Relaxed structures from a DFT study of Ag on Ti's site in BaTiO3 (R3m)

They can include metastable forms and reference structures, such as a clean host or a free molecule. Learned potentials proposed many of the starting structures, and made any amorphous part.

A periodic cell (AgBa26O78Ti25, atomic moments summing to 1 μB), relaxed in r2SCAN:
130
Lattice="-2.8399 11.4772 -4.6628 -8.5196 -1.6396 -9.3255 -5.6797 6.5584 9.3255" pbc="T T T"
Ba -11.351 9.838 -13.938
O -9.919 4.108 -11.568
O -9.916 9.008 -11.617
Ag -11.356 9.853 -10.443
O -8.518 3.277 -9.256
Ba -8.535 8.193 -9.328
O -9.961 5.714 -9.223
O -12.821 10.692 -9.219
O -9.904 10.681 -9.228
O -7.121 10.67 -9.231
O -14.204 13.102 -9.232
O -11.366 8.073 -9.138
Ti -8.509 1.622 -8.253
Ti -11.366 6.471 -8.207
Ti -8.45 11.514 -8.198
O -8.524 0.159 -7.024
Ba -8.511 4.909 -6.993
Ba -11.355 9.827 -6.989
Ba -5.672 9.831 -6.993
O -9.982 2.506 -6.917
O -7.063 2.508 -6.918
O -11.374 4.897 -6.888
O -5.67 4.905 -6.899
O -9.904 7.368 -6.877
O -7.115 7.393 -6.895
O -8.519 9.804 -6.9
O -12.752 12.314 -6.901
O -9.962 12.309 -6.905
Ti -11.36 3.254 -5.904
Ti -5.675 3.285 -5.918
Ti -8.528 8.182 -5.917
Ti -11.348 13.112 -5.915
Ba -8.515 1.642 -4.676
Ba -5.672 6.556 -4.662
Ba -14.193 11.478 -4.653
Ba -8.518 11.476 -4.657
O -5.674 1.616 -4.568
O -9.911 4.114 -4.569
O -7.118 4.112 -4.568
O -4.229 4.121 -4.571
O -8.506 6.536 -4.561
Ba -11.359 6.553 -4.649
O -12.751 9.03 -4.57
O -9.953 9.03 -4.568
O -7.057 9.035 -4.56
O -4.271 9.02 -4.584
O -11.357 11.449 -4.57
O -5.69 11.447 -4.585
O -15.588 13.936 -4.587
O -9.918 13.945 -4.566
O -12.804 13.953 -4.565
Ti -8.515 4.92 -3.58
Ti -2.834 4.928 -3.584
Ti -11.357 9.829 -3.58
Ti -5.686 9.834 -3.578
Ti -14.191 14.751 -3.578
O -4.266 0.813 -2.27
Ba -11.354 3.292 -2.326
Ba -5.676 3.292 -2.333
Ba -14.195 8.198 -2.333
Ba -8.517 8.193 -2.325
Ba -2.832 8.225 -2.316
O -4.268 10.657 -2.284
Ba -11.361 13.111 -2.328
Ba -5.655 13.103 -2.328
O -8.516 3.249 -2.236
O -2.855 3.235 -2.249
O -12.758 5.753 -2.233
O -9.957 5.753 -2.241
O -7.071 5.751 -2.234
O -4.278 5.755 -2.238
O -11.349 8.171 -2.25
O -5.675 8.171 -2.239
O -12.798 10.666 -2.242
O -9.911 10.669 -2.236
O -7.118 10.668 -2.239
O -14.196 13.087 -2.237
O -8.512 13.088 -2.233
O -12.754 15.587 -2.239
Ti -2.806 1.65 -1.233
Ti -11.363 6.558 -1.245
Ti -5.668 6.557 -1.247
Ti -14.205 11.46 -1.242
Ti -8.522 11.474 -1.249
O -1.422 2.486 0.037
Ba -8.519 4.923 -0.002
Ba -2.84 4.901 -0.008
O -12.79 7.414 0.048
Ba -11.359 9.835 -0.003
Ba -5.663 9.837 -0.001
Ba -8.529 14.758 -0.002
O -4.287 2.461 0.091
O -11.346 4.892 0.082
O -5.683 4.879 0.095
O -4.252 7.35 0.101
O -9.916 7.396 0.097
O -7.124 7.393 0.097
O -8.513 9.815 0.095
O -12.752 12.313 0.098
O -9.962 12.311 0.095
O -7.077 12.315 0.097
O -11.363 14.733 0.096
Ti -5.678 3.271 1.08
Ti -8.521 8.199 1.08
Ti -11.364 13.113 1.08
Ti -5.737 13.149 1.13
Ba -5.693 6.55 2.335
Ba -11.381 6.551 2.332
Ba -8.523 11.472 2.332
O -7.125 4.11 2.429
O -4.238 4.109 2.428
O -8.525 6.53 2.428
O -9.96 9.032 2.427
O -7.076 9.033 2.427
O -4.297 9.013 2.45
O -5.678 11.453 2.424
O -7.096 13.937 2.401
O -9.894 13.954 2.424
O -8.51 16.369 2.435
Ti -8.521 4.915 3.411
Ti -5.679 9.833 3.413
Ti -8.53 14.774 3.433
Ba -8.509 8.203 4.656
O -7.073 5.751 4.763
O -4.288 5.754 4.762
O -5.687 8.174 4.767
O -7.122 10.674 4.76
O -8.51 13.096 4.753
Ti -5.674 6.559 5.745
O -7.134 7.383 7.093

A periodic cell (AgBa12O36Ti11, charge +1), relaxed in HSE06 with forces of up to 0.16 eV/Å left:
60
Lattice="-5.6797 6.5584 -4.6628 2.8399 8.198 4.6628 5.6797 6.5584 -4.6628" pbc="T T T"
Ba -0.007 13.123 -9.263
Ba -0.004 9.895 -6.968
O -2.844 9.83 -6.885
O 2.845 9.774 -6.866
O -1.388 12.323 -6.914
O 1.416 12.303 -6.908
O 0.002 14.763 -6.915
O 1.44 17.247 -6.912
Ti 2.816 8.304 -5.781
Ag 0.008 13.129 -5.754
Ba -2.796 11.512 -4.671
Ba 0.002 16.363 -4.671
O -2.831 6.542 -4.553
O 2.837 6.522 -4.568
O 1.426 9.003 -4.59
O 4.261 9.034 -4.598
O 0.015 11.471 -4.573
Ba 2.802 11.526 -4.65
O -1.418 13.958 -4.578
O 1.439 13.959 -4.562
O 4.234 13.989 -4.553
O 2.846 16.375 -4.551
O -1.361 9.047 -4.528
Ti 5.711 9.885 -3.599
Ti -0.051 9.72 -3.47
Ti 2.963 14.844 -3.518
Ba 0.003 13.128 -2.356
Ba -2.89 8.18 -2.294
O 0.006 8.233 -2.263
Ba 2.885 8.172 -2.282
Ba 5.673 13.138 -2.314
O 4.25 15.572 -2.265
O -1.374 5.781 -2.208
O 1.367 5.788 -2.214
O -1.437 10.669 -2.242
O 1.459 10.673 -2.228
O 4.224 10.686 -2.239
O -2.831 13.074 -2.217
O 2.839 13.08 -2.21
O -1.378 15.612 -2.21
O 1.385 15.622 -2.217
Ti -2.845 11.494 -1.275
Ti 2.837 11.456 -1.298
Ti 0 16.389 -1.291
Ti -0.005 6.505 -1.249
Ba -0.003 9.873 0.02
Ba 2.842 14.735 -0.01
O 1.361 2.526 0.114
O -0.011 4.918 0.096
O 1.453 7.415 0.122
O 2.843 9.819 0.119
O -1.385 12.319 0.099
O 1.37 12.33 0.125
O 4.308 12.32 0.116
O 7.067 12.305 0.091
Ti 0 13.13 1.027
Ti 5.67 13.075 1.041
Ti 2.7 8.278 1.167
Ba 2.837 11.481 2.327
O 1.443 9.009 2.387

A periodic cell (AgBa12O36Ti11, net moment 1 μB), relaxed in HSE06 with forces of up to 0.10 eV/Å left:
60
Lattice="-5.6797 6.5584 -4.6628 2.8399 8.198 4.6628 5.6797 6.5584 -4.6628" pbc="T T T"
Ba -0.007 13.112 -9.281
Ba -0.003 9.883 -6.984
O -2.825 9.817 -6.895
O 2.828 9.767 -6.88
O -1.384 12.323 -6.918
O 1.432 12.295 -6.926
O 1.462 17.276 -6.909
Ag 0.012 13.14 -5.771
Ba -2.813 11.484 -4.673
Ba 2.822 11.491 -4.663
Ba 0.005 16.383 -4.686
O -2.839 6.523 -4.565
O 2.842 6.51 -4.567
O 1.412 8.971 -4.568
O 4.271 9.049 -4.621
O 1.446 13.962 -4.558
O 1.388 18.864 -4.564
O -1.387 8.994 -4.536
O 0.013 11.333 -4.46
O 4.218 13.975 -4.545
O 2.836 16.367 -4.537
Ti -0.011 9.732 -3.554
Ti 5.691 9.817 -3.612
Ti 2.913 14.81 -3.549
Ba -2.868 8.186 -2.319
Ba 2.874 8.173 -2.323
O 5.68 8.366 -2.349
Ba 0.002 13.11 -2.345
Ba 5.678 13.112 -2.34
O 4.266 15.568 -2.253
O -1.383 5.755 -2.224
O 1.389 5.76 -2.227
O 0.005 8.171 -2.216
O 1.467 10.646 -2.2
O -1.461 10.656 -2.206
O 4.211 10.713 -2.243
O -2.819 13.098 -2.216
O 2.819 13.085 -2.211
O -1.38 15.608 -2.213
O 1.387 15.605 -2.225
Ti -0.003 6.499 -1.266
Ti -2.839 11.486 -1.284
Ti 2.83 11.458 -1.29
Ti 0.004 16.394 -1.287
Ti 5.678 16.427 -1.228
Ba -0.002 9.847 -0.009
Ba 2.84 14.735 -0.012
O 1.391 2.526 0.067
O -0.007 4.942 0.081
O 1.467 7.411 0.125
O 4.234 7.417 0.11
O 2.847 9.814 0.126
O -1.386 12.313 0.104
O 1.371 12.318 0.12
O 4.309 12.314 0.111
Ti -0.008 13.129 1.039
Ti 5.67 13.088 1.041
Ti 2.772 8.233 1.112
Ba 2.838 11.474 2.324
O 1.406 9.021 2.412

A periodic cell (AgBa12O36Ti11, charge -1, net moment 2 μB), relaxed in HSE06 with forces of up to 0.13 eV/Å left:
60
Lattice="-5.6797 6.5584 -4.6628 2.8399 8.198 4.6628 5.6797 6.5584 -4.6628" pbc="T T T"
Ba -0.003 13.12 -9.288
Ba -0.001 9.874 -6.992
O 1.526 12.232 -6.998
O -2.844 9.787 -6.896
O 2.849 9.769 -6.892
O 1.465 17.257 -6.907
Ag 0.001 13.111 -5.795
Ba -2.83 11.476 -4.684
Ba 2.831 11.481 -4.667
O -2.822 6.524 -4.583
O 2.829 6.517 -4.583
O 4.276 9.056 -4.593
O -1.389 9.007 -4.535
O 1.398 9.001 -4.544
O 0.008 11.363 -4.494
O 1.509 14.001 -4.498
O 4.238 13.985 -4.544
O 2.854 16.391 -4.545
Ti -0.009 9.759 -3.556
Ti 5.681 9.802 -3.587
Ti 2.887 14.798 -3.574
O 4.168 5.679 -2.337
Ba -2.869 8.18 -2.333
Ba 2.869 8.183 -2.328
O 5.677 8.324 -2.341
Ba 0.005 13.111 -2.336
Ba 5.673 13.107 -2.334
O -1.365 5.768 -2.22
O 1.366 5.772 -2.22
O 0.004 8.185 -2.219
O -1.46 10.663 -2.22
O 1.465 10.666 -2.203
O 4.224 10.704 -2.236
O -2.838 13.09 -2.205
O 2.844 13.092 -2.206
O -1.39 15.595 -2.199
O 1.401 15.616 -2.217
O 4.283 15.598 -2.228
Ti -2.842 11.481 -1.277
Ti 2.834 11.492 -1.256
Ti 0.002 16.39 -1.283
Ti 5.676 16.406 -1.253
Ti -0.002 6.52 -1.246
Ba 5.672 9.84 -0.023
Ba 0.008 9.852 -0.012
Ba 2.846 14.733 -0.004
O 1.396 2.513 0.076
O -0.006 4.929 0.091
O 1.443 7.411 0.129
O 2.832 9.813 0.129
O -1.371 12.307 0.074
O 1.407 12.311 0.098
O 4.291 12.302 0.111
O 7.063 12.292 0.074
O 4.175 7.435 0.168
Ti 2.787 8.223 1.099
Ti -0.035 13.138 1.062
Ti 5.717 13.121 1.065
Ba 2.843 11.482 2.318
O 1.392 9.027 2.452

A periodic cell (AgBa12O36Ti11, charge -2, net moment 1 μB), relaxed in HSE06 with forces of up to 0.13 eV/Å left:
60
Lattice="-5.6797 6.5584 -4.6628 2.8399 8.198 4.6628 5.6797 6.5584 -4.6628" pbc="T T T"
Ba 0 13.126 -9.286
Ba -0.003 9.877 -6.983
O 1.55 12.21 -7.017
O -2.831 9.781 -6.909
O 2.837 9.763 -6.905
Ag 0.003 13.108 -5.803
Ba -2.81 11.477 -4.681
Ba 2.817 11.484 -4.665
O -2.834 6.52 -4.597
O 2.841 6.512 -4.589
O 4.263 9.081 -4.634
O -1.406 8.962 -4.531
O 1.42 8.957 -4.542
O 1.504 14.001 -4.501
O 4.222 13.988 -4.541
O 2.834 16.399 -4.533
O 0.01 11.261 -4.383
Ti 5.68 9.808 -3.596
Ti 2.868 14.795 -3.571
Ti 0.001 9.721 -3.531
O 5.672 8.477 -2.407
O 4.159 5.663 -2.35
Ba -2.88 8.178 -2.331
Ba 2.883 8.188 -2.325
O -4.203 10.74 -2.267
O 4.206 10.749 -2.254
Ba 0.004 13.098 -2.34
Ba 5.672 13.118 -2.337
O -1.371 5.759 -2.237
O 1.383 5.762 -2.234
O 0.004 8.158 -2.183
O -1.474 10.629 -2.193
O 1.474 10.634 -2.177
O -2.822 13.102 -2.193
O 2.82 13.106 -2.21
O -1.394 15.598 -2.196
O 1.398 15.613 -2.219
O 4.28 15.597 -2.224
Ti -2.84 11.481 -1.266
Ti 0.004 16.4 -1.27
Ti 0.002 6.494 -1.235
Ti 2.835 11.504 -1.237
Ti 5.678 16.415 -1.247
O 1.411 2.535 0.038
Ba 0.008 9.844 -0.004
Ba 5.671 9.843 -0.037
Ba 2.843 14.724 0.005
O -0.007 5.001 0.06
O 1.45 7.416 0.131
O 2.846 9.815 0.135
O -1.379 12.296 0.066
O 1.413 12.3 0.092
O 4.283 12.295 0.097
O 7.068 12.289 0.068
O 4.168 7.434 0.182
Ti 2.808 8.218 1.102
Ti -0.052 13.149 1.071
Ti 5.734 13.136 1.076
Ba 2.847 11.49 2.308
O 1.394 9.024 2.458

A periodic cell (AgBa12O36Ti11, charge -3), relaxed in HSE06 with forces of up to 0.23 eV/Å left:
60
Lattice="-5.6797 6.5584 -4.6628 2.8399 8.198 4.6628 5.6797 6.5584 -4.6628" pbc="T T T"
Ba 0 13.125 -9.279
O 1.657 12.145 -7.062
Ba 0.002 9.899 -6.978
O 2.865 9.75 -6.919
O -2.866 9.761 -6.918
Ag 0.005 13.121 -5.857
Ba -2.801 11.496 -4.686
Ba 2.807 11.507 -4.669
O -2.818 6.528 -4.614
O 2.818 6.508 -4.61
O 4.258 9.081 -4.621
O 4.25 14.001 -4.55
O -1.412 8.981 -4.525
O 1.428 8.967 -4.538
O 2.859 16.433 -4.54
O 0.012 11.275 -4.402
O 1.558 14.058 -4.403
Ti 5.673 9.82 -3.59
Ti 2.897 14.82 -3.551
Ti 0.01 9.742 -3.526
O 4.032 5.58 -2.401
O 5.669 8.48 -2.417
Ba 0.011 13.108 -2.361
Ba -2.886 8.166 -2.328
Ba 2.886 8.183 -2.308
O -4.209 10.721 -2.269
O 4.215 10.734 -2.263
Ba 5.674 13.108 -2.337
O -1.354 5.764 -2.246
O 1.359 5.759 -2.245
O 0.006 8.166 -2.19
O -1.469 10.632 -2.208
O 1.468 10.633 -2.196
O -2.85 13.095 -2.17
O 2.852 13.109 -2.204
O -1.407 15.601 -2.164
O 1.414 15.644 -2.197
O 4.288 15.612 -2.202
Ti -2.843 11.473 -1.26
Ti 0.003 16.401 -1.255
Ti 0.004 6.504 -1.229
Ti 2.844 11.518 -1.22
Ti 5.681 16.415 -1.24
O 1.411 2.54 0.049
Ba 5.663 9.809 -0.03
Ba 0.023 9.852 -0.013
O -1.373 12.294 0.036
O 7.056 12.26 0.046
Ba 2.84 14.73 0.01
O -0.01 4.998 0.055
O 1.426 7.408 0.129
O 2.829 9.814 0.132
O 4.233 12.248 0.07
O 1.446 12.281 0.063
O 4.123 7.452 0.282
Ti -0.037 13.141 1.05
Ti 2.785 8.226 1.127
Ti 5.722 13.122 1.059
Ba 2.841 11.49 2.308
O 1.394 9.016 2.493

A periodic cell (AgBa12O36Ti11, charge +1), relaxed in DD-RSH-CAM with forces of up to 0.15 eV/Å left:
60
Lattice="-5.6797 6.5584 -4.6628 2.8399 8.198 4.6628 5.6797 6.5584 -4.6628" pbc="T T T"
Ba -0.01 13.126 -9.249
Ba -0.006 9.901 -6.972
O -2.845 9.827 -6.882
O 2.842 9.761 -6.855
O -1.374 12.325 -6.887
O 1.413 12.31 -6.891
O 0.003 14.735 -6.89
O 1.442 17.25 -6.91
Ti 2.81 8.301 -5.797
Ag 0.011 13.123 -5.739
Ba -2.799 11.51 -4.67
Ba 2.8 11.529 -4.657
Ba 0.004 16.359 -4.676
O -2.831 6.538 -4.551
O 2.836 6.502 -4.556
O 1.428 8.997 -4.59
O 4.262 9.038 -4.597
O 0.02 11.463 -4.558
O -1.413 13.949 -4.57
O -1.354 9.049 -4.523
O 1.445 13.961 -4.55
O 4.231 13.997 -4.548
O 2.851 16.37 -4.545
Ti 5.695 9.908 -3.627
Ti -0.042 9.72 -3.489
Ti 2.96 14.85 -3.533
Ba 0.001 13.128 -2.356
Ba -2.899 8.186 -2.304
O 0.009 8.235 -2.269
Ba 2.893 8.167 -2.288
Ba 5.676 13.145 -2.324
O 4.252 15.574 -2.262
O -1.368 5.794 -2.205
O 1.358 5.791 -2.206
O -1.445 10.671 -2.24
O 1.467 10.669 -2.226
O 4.229 10.68 -2.243
O -2.832 13.066 -2.209
O 2.842 13.063 -2.208
O -1.375 15.614 -2.206
O 1.377 15.626 -2.213
Ti -0.004 6.53 -1.264
Ti -2.848 11.492 -1.285
Ti 2.843 11.455 -1.308
Ti -0.003 16.393 -1.297
Ba -0.003 9.877 0.009
Ba 2.843 14.738 -0.02
O 1.349 2.532 0.117
O -0.016 4.92 0.087
O 1.461 7.421 0.126
O 2.841 9.806 0.125
O -1.373 12.326 0.109
O 1.371 12.332 0.125
O 4.301 12.311 0.108
O 7.056 12.304 0.098
Ti 0.006 13.137 1.015
Ti 5.659 13.067 1.021
Ti 2.699 8.285 1.162
Ba 2.836 11.482 2.32
O 1.446 9.008 2.391

A periodic cell (AgBa12O36Ti11, charge -1, net moment 2 μB), relaxed in DD-RSH-CAM with forces of up to 0.10 eV/Å left:
60
Lattice="-5.6797 6.5584 -4.6628 2.8399 8.198 4.6628 5.6797 6.5584 -4.6628" pbc="T T T"
Ba 0 13.119 -9.296
Ba 0.001 9.873 -6.995
O 1.525 12.232 -6.996
O -2.842 9.782 -6.892
O 2.847 9.762 -6.887
O 1.468 17.256 -6.902
Ag 0.002 13.114 -5.813
Ba 2.83 11.483 -4.667
O -2.823 6.52 -4.581
O 2.83 6.509 -4.582
O 4.279 9.058 -4.59
O -1.385 9.011 -4.532
O 1.399 9 -4.545
O 0.01 11.353 -4.493
O 1.518 14.005 -4.493
O 4.237 13.987 -4.539
O 2.855 16.388 -4.54
Ti -0.003 9.758 -3.566
Ti 5.676 9.811 -3.599
Ti 2.885 14.799 -3.578
O 4.169 5.678 -2.336
Ba -2.867 8.183 -2.334
Ba 2.866 8.184 -2.328
O 5.677 8.325 -2.344
Ba 0.004 13.112 -2.346
Ba 5.674 13.102 -2.336
O -1.365 5.773 -2.216
O 1.365 5.775 -2.215
O 0.003 8.184 -2.217
O -1.462 10.664 -2.22
O 1.469 10.669 -2.2
O 4.215 10.704 -2.227
O -2.84 13.082 -2.2
O 2.845 13.085 -2.199
O -1.386 15.601 -2.195
O 1.396 15.62 -2.211
O 4.288 15.598 -2.224
Ti -0.002 6.526 -1.255
Ti -2.84 11.476 -1.282
Ti 2.832 11.491 -1.257
Ti 0.002 16.392 -1.282
Ti 5.68 16.401 -1.262
Ba 2.85 4.922 -0.02
Ba 5.672 9.832 -0.025
Ba 0.005 9.856 -0.017
Ba 2.844 14.734 -0.001
O 1.388 2.517 0.083
O -0.008 4.928 0.093
O 1.443 7.416 0.132
O 2.829 9.808 0.135
O -1.369 12.31 0.075
O 1.401 12.314 0.105
O 4.294 12.302 0.115
O 7.061 12.292 0.078
O 4.17 7.437 0.169
Ti -0.035 13.139 1.049
Ti 2.793 8.219 1.093
Ti 5.715 13.117 1.053
Ba 2.843 11.489 2.319
O 1.393 9.026 2.45

A periodic cell (AgBa12O36Ti11, charge -2, net moment 1 μB), relaxed in DD-RSH-CAM with forces of up to 0.23 eV/Å left:
60
Lattice="-5.6797 6.5584 -4.6628 2.8399 8.198 4.6628 5.6797 6.5584 -4.6628" pbc="T T T"
Ba 0 13.132 -9.296
Ba 0.004 9.869 -6.978
O 1.563 12.208 -7.031
O -2.829 9.775 -6.901
O 2.836 9.758 -6.895
Ag 0.003 13.111 -5.814
Ba -2.809 11.475 -4.676
Ba 2.814 11.483 -4.664
O -2.836 6.513 -4.593
O 2.842 6.505 -4.585
O 4.264 9.086 -4.634
O 1.421 8.949 -4.535
O -1.403 8.958 -4.527
O 1.511 14.009 -4.5
O 4.216 13.995 -4.538
O 2.831 16.394 -4.533
O 0.01 11.25 -4.381
Ti 5.677 9.816 -3.612
Ti 2.868 14.799 -3.568
Ti 0.003 9.711 -3.532
O 4.145 5.653 -2.361
O 5.673 8.502 -2.431
Ba -2.878 8.185 -2.338
Ba 2.883 8.191 -2.323
O -4.202 10.745 -2.261
Ba 0.006 13.091 -2.342
Ba 5.67 13.117 -2.339
O -1.365 5.766 -2.233
O 1.377 5.763 -2.231
O 0.005 8.157 -2.182
O -1.478 10.635 -2.185
O 1.48 10.637 -2.171
O 4.2 10.752 -2.248
O -2.82 13.096 -2.192
O 2.819 13.1 -2.208
O -1.384 15.6 -2.195
O 1.391 15.611 -2.216
O 4.285 15.594 -2.218
Ti -2.84 11.484 -1.269
Ti 0.004 16.399 -1.269
Ti 5.677 16.411 -1.251
Ti 0.005 6.493 -1.236
Ti 2.833 11.507 -1.238
O 1.405 2.543 0.036
Ba 0.01 9.847 -0.002
Ba 5.667 9.846 -0.041
Ba 2.842 14.719 0
O -0.007 5.007 0.053
O 1.456 7.419 0.136
O 2.847 9.808 0.139
O -1.377 12.301 0.07
O 1.413 12.3 0.097
O 4.28 12.294 0.101
O 7.068 12.291 0.071
O 4.163 7.437 0.182
Ti 2.808 8.219 1.105
Ti -0.049 13.146 1.063
Ti 5.733 13.132 1.067
Ba 2.842 11.484 2.306
O 1.389 9.024 2.461

A periodic cell (AgBa12O36Ti11, charge -3), relaxed in DD-RSH-CAM:
60
Lattice="-5.6797 6.5584 -4.6628 2.8399 8.198 4.6628 5.6797 6.5584 -4.6628" pbc="T T T"
Ba 0 13.122 -9.281
O 1.66 12.146 -7.07
Ba 0.001 9.904 -6.984
O 2.861 9.738 -6.914
O -2.862 9.752 -6.916
Ag 0.005 13.119 -5.84
Ba -2.796 11.493 -4.693
Ba 2.804 11.509 -4.672
O -2.816 6.524 -4.618
O 2.819 6.5 -4.613
O 4.262 9.082 -4.624
O -1.407 8.976 -4.522
O 1.423 8.964 -4.535
O 4.25 14.006 -4.544
O 2.862 16.433 -4.536
O 0.013 11.258 -4.4
O 1.573 14.067 -4.401
Ti 5.674 9.816 -3.593
Ti 0.008 9.736 -3.523
Ti 2.902 14.826 -3.55
O 4.033 5.579 -2.41
O 5.671 8.48 -2.425
Ba 0.01 13.107 -2.375
Ba -2.884 8.167 -2.328
Ba 2.89 8.181 -2.313
O -4.201 10.724 -2.268
O 4.209 10.735 -2.259
Ba 5.671 13.105 -2.339
O -1.349 5.771 -2.242
O 1.352 5.765 -2.239
O 0.009 8.164 -2.191
O -1.476 10.635 -2.205
O 1.473 10.634 -2.19
O -2.853 13.09 -2.169
O 2.851 13.105 -2.198
O -1.404 15.602 -2.162
O 1.412 15.648 -2.195
O 4.291 15.616 -2.203
Ti -2.844 11.474 -1.26
Ti 0.003 16.4 -1.258
Ti 0.002 6.504 -1.228
Ti 2.845 11.521 -1.219
Ti 5.68 16.414 -1.236
O 1.408 2.542 0.049
Ba 5.662 9.809 -0.036
Ba 0.017 9.855 -0.02
O -1.368 12.298 0.032
O 7.052 12.261 0.044
Ba 2.844 14.732 0.007
O -0.011 4.996 0.056
O 1.425 7.412 0.133
O 2.822 9.81 0.14
O 1.445 12.285 0.064
O 4.234 12.251 0.072
O 4.108 7.46 0.283
Ti -0.041 13.143 1.043
Ti 2.778 8.227 1.129
Ti 5.726 13.121 1.057
Ba 2.844 11.493 2.309
O 1.388 9.018 2.492

A periodic cell (AgBa12O36Ti11, net moment 1 μB), relaxed in HSE06 with forces of up to 0.24 eV/Å left:
60
Lattice="-5.6797 6.5584 -4.6628 2.8399 8.198 4.6628 5.6797 6.5584 -4.6628" pbc="T T T"
Ba 0.004 13.12 -9.279
Ba 0 9.891 -6.987
O -2.824 9.808 -6.884
O 2.828 9.777 -6.883
O -1.397 12.321 -6.92
O 1.411 12.318 -6.922
O 1.469 17.281 -6.897
Ag 0.004 13.151 -5.778
Ba -2.816 11.473 -4.675
Ba 2.807 11.487 -4.676
O -2.826 6.513 -4.565
O 2.845 6.51 -4.571
O 1.404 8.968 -4.56
O 4.275 9.062 -4.614
O 1.444 13.963 -4.554
O 1.395 18.869 -4.557
O -1.395 8.982 -4.538
O -1.45 13.964 -4.544
O 4.212 13.965 -4.538
O 2.84 16.366 -4.538
O 0.007 11.317 -4.449
Ti -0.01 9.742 -3.567
Ti 5.668 9.844 -3.639
Ti 2.895 14.808 -3.565
Ba -2.873 8.19 -2.332
Ba 2.869 8.178 -2.332
O 5.65 8.379 -2.304
O 4.222 10.721 -2.26
Ba -0.004 13.108 -2.34
Ba 5.68 13.115 -2.34
O 4.273 15.575 -2.251
O -1.388 5.744 -2.223
O 1.387 5.759 -2.225
O -0.001 8.151 -2.199
O 1.471 10.644 -2.198
O -1.46 10.659 -2.201
O -2.822 13.104 -2.215
O 2.815 13.08 -2.208
O -1.377 15.601 -2.211
O 1.392 15.603 -2.23
Ti -0.006 6.512 -1.275
Ti -2.842 11.487 -1.282
Ti 2.833 11.463 -1.29
Ti 0.013 16.393 -1.284
Ti 5.679 16.415 -1.253
Ba 0.001 9.839 -0.015
Ba 5.681 9.843 -0.016
Ba 2.845 14.74 -0.015
O 1.382 2.518 0.083
O -0.003 4.926 0.083
O 1.468 7.407 0.129
O 2.855 9.805 0.121
O -1.37 12.315 0.113
O 1.386 12.307 0.113
O 4.315 12.316 0.109
Ti 0.014 13.117 1.037
Ti 5.68 13.105 1.04
Ti 2.791 8.216 1.103
Ba 2.854 11.466 2.315
O 1.397 9.033 2.417

A periodic cell (AgBa12O36Ti11, net moment 1 μB), relaxed in DD-RSH-CAM with forces of up to 0.19 eV/Å left:
60
Lattice="-5.6797 6.5584 -4.6628 2.8399 8.198 4.6628 5.6797 6.5584 -4.6628" pbc="T T T"
Ba 0.001 13.106 -9.312
Ba -0.002 9.898 -6.982
O -2.824 9.792 -6.859
O 2.804 9.78 -6.893
O -1.395 12.331 -6.924
O 1.406 12.365 -6.933
Ag 0.004 13.142 -5.768
O 4.285 9.107 -4.663
Ba -2.779 11.478 -4.673
Ba 2.773 11.486 -4.691
O -2.833 6.511 -4.57
O 2.858 6.503 -4.572
O 1.414 8.927 -4.565
O 1.452 13.976 -4.559
Ba 0.018 16.428 -4.626
O -1.41 8.941 -4.532
O -1.445 13.96 -4.531
O 4.2 13.973 -4.544
O 2.828 16.36 -4.527
O 1.393 18.872 -4.543
O 0.014 11.231 -4.368
Ti 5.65 9.909 -3.717
Ti -0.004 9.684 -3.562
Ti 2.885 14.795 -3.583
Ba -2.848 8.199 -2.323
Ba 2.839 8.162 -2.333
O 5.483 8.613 -2.266
O 4.26 10.682 -2.259
O -4.183 10.762 -2.256
Ba 0 13.08 -2.348
Ba 5.697 13.123 -2.346
O -1.388 5.75 -2.232
O 1.383 5.759 -2.239
O -0.007 8.137 -2.192
O -1.471 10.644 -2.168
O 1.512 10.613 -2.173
O 2.839 13.034 -2.219
O -2.801 13.117 -2.199
O -1.369 15.609 -2.202
O 1.394 15.584 -2.224
O 4.281 15.571 -2.248
Ti -0.008 6.496 -1.282
Ti 2.853 11.434 -1.283
Ti -2.84 11.49 -1.287
Ti 0.032 16.371 -1.27
Ti 5.655 16.415 -1.279
O -0.003 4.983 0.05
Ba 0.001 9.832 -0.012
Ba 2.844 14.709 -0.036
O 1.356 2.498 0.127
O 1.488 7.414 0.125
O 2.873 9.806 0.13
O -1.374 12.326 0.118
O 1.378 12.312 0.109
O 4.326 12.312 0.112
Ti 0.006 13.122 1.028
Ti 5.687 13.115 1.045
Ti 2.809 8.211 1.096
Ba 2.848 11.462 2.284
O 1.395 9.036 2.417
